crystal  symmetry  case  experiment  functional  remark  largest on-site spin moment [μB]
MnZn5Te6 (manganese zinc telluride)  #156  -  -  DFT (PBE)  -  4.270
Fe-Bi compound FeBi  #63  -  -  DFT (PBE)  not the ground state  2.354
BaC2Fe2O7  #63  -  -  r2SCAN meta-GGA  -  3.480
Zr2Ni3Si4 (zirconium nickel silicide)  #64  -  -  DFT (PBE)  -  0.000
FeGe2Na2O6  #43  -  -  r2SCAN meta-GGA  -  3.580
Rb3FeAs2O8  C2/m  -  -  r2SCAN meta-GGA  -  4.180
LaNi9Si4 (lanthanum nickel silicide)  #140  -  -  DFT (PBE)  -  0.000
BaMn2As2 (barium manganese arsenide)  #139  -  ordered moment 3.88 μB (tetragonal ThCr2Si2-type, for Mn, 10 K, neutron powder diffraction)  HSE06 hybrid DFT  -  3.940
Lu-Cr-Ga compound Lu2CrGa8  #123  -  -  DFT (PBE)  -  2.350
Li6NiCl8 (lithium nickel chloride)  #225  -  -  DFT-LDA  -  1.375
La2NiO4 (lanthanum nickel oxide)  #69  -  La2NiO4 (P42/ncm): ordered moment 1.7 μB (for Ni, roughly)  DFT (PBE)  -  1.265
Hf3Ti6Fe4As  P63/mmc  -  -  DFT (PBE)  -  1.120
V-Ir-Pd compound V3IrPd2  #51  -  -  DFT (PBE)  -  0.100
VMnFe4  P-6m2  +1.5% biaxial strain in the (0001) plane  -  WC  doubtful  3.102
Ca2NiWO6  I4/m  on the lattice of Sr2NiWO6  unstrained Ca2NiWO6 (P21/c): ordered moment 1.94 μB (for Ni, 10 K, neutron powder diffraction)  mBJ  -  1.814
MnZnTe2  R-3m  -  -  HSE06 hybrid DFT  -  4.356